Computed values

We ran r²SCAN on FeCo4Al [C2/m] and found that its volume per atom is 11.4 A^3/atom.
We ran r2SCAN+D4 on orthorhombic As4Se3 (tetraarsenic triselenide) [Pnma] and found that its volume per atom is 28.9 A^3/atom.
When orthorhombic Rb2AuI4 [Cmmm] is calculated with r²SCAN, the volume per atom is 45.9 A^3/atom.
When hexagonal RuO3 (ruthenium trioxide) [P6322] is calculated with r²SCAN, the volume per atom is 10.5 A^3/atom.
When TiCrIr2B2 [P-62m] is calculated with r²SCAN, the volume per atom is 11.3 A^3/atom.
When monoclinic Cd3AsI2Cl [Pm] is calculated with r2SCAN+rVV10, the volume per atom is 32.8 A^3/atom.
In the lab, CaGe2O5 (P1) shows a volume of 11.28 Å³/atom (diffraction). When orthorhombic CaGe2O5 [Cmce] is calculated with r²SCAN, the volume per atom is 10.9 A^3/atom.
When Ba3Zr2O7 [I4/mmm] is calculated with r2SCAN+rVV10, the volume per atom is 15.9 A^3/atom.
In experiments on MgGa (I41/a), the volume is 19.16 Å³/atom (diffraction). We ran r²SCAN on tetragonal MgGa [I41/a] and found that its volume per atom is 19.0 A^3/atom.
When monoclinic Mg3SeS2 [C2/c] is calculated with r2SCANh, the volume per atom is 18.5 A^3/atom.
We ran r2SCAN+rVV10 on monoclinic Ag2In2TeSe3 [C2] and found that its volume per atom is 29.0 A^3/atom.
Measurements on Ca2SnO4 (Pbam) find a volume of 13.02 Å³/atom (diffraction). When orthorhombic Ca2SnO4 (calcium orthostannate) [Pbam] is calculated with r²SCAN, the volume per atom is 13.0 A^3/atom.
When tetragonal Tc7Ni9 [I4/mmm] is calculated with r²SCAN, the volume per atom is 12.2 A^3/atom.
We ran r²SCAN on wurtzite-derived orthorhombic zinc tin nitride [Pna21] and found that its volume per atom is 13.5 A^3/atom.
When trigonal Mn2Fe3Al4 [P-3m1] is calculated with GGA-PBEsol, the volume per atom is 11.8 A^3/atom.
We ran r²SCAN on monoclinic HgAuTeF [P21/m] and found that its volume per atom is 25.3 A^3/atom.